DFT results

Formula & Space group & Case & Functional & Remark & Maximum spin magnetic moment on a single atom [Bohr magnetons] & measured \\
\hline
wolframite nickel tungstate & - & - & SOGGA & not the ground state & 1.536 & ordered moment = 2.25 μB (for Ni, by neutron diffraction, on a single crystal) \\
(001)-oriented monoclinic Br₄Cl₂RuTl₂ surface & C2/m, #12 & 11.7 Å film & r²SCAN & - & 1.414 & - \\
MgO₄Os & - & slab cut parallel to the (010) plane, about 13 Å thick ({110} on the underlying tetragonal axes), with S for the outermost O & PBEsol & doubtful: the result may have an error that comes from the set-up or the analysis & 0.632 & - \\
Nd2CN2O2 & P-3m1 & (11-20) surface, 3.8 Å film & PBEsol & - & 2.818 & - \\
triclinic Cu₃Mo₂O₉ & P1̄, #2 & - & r²SCAN & - & 0.690 & Cu3Mo2O9 (monoclinic P2_1/m, P21/m): ordered moment = 0.57 μB (for Cu, 1.6 K, neutron powder diffraction) \\
Ca₂I₆Mn & - & freestanding sheet & PBEsol+U & - & 4.584 & - \\
rhombohedral HfTe₆VZr & R3, #146 & - & HISS & - & 2.050 & - \\
(100)-oriented monoclinic As₂BaO₈V surface & C2/m, #12 & 8.2 Å film & HSE06 & - & 0.242 & - \\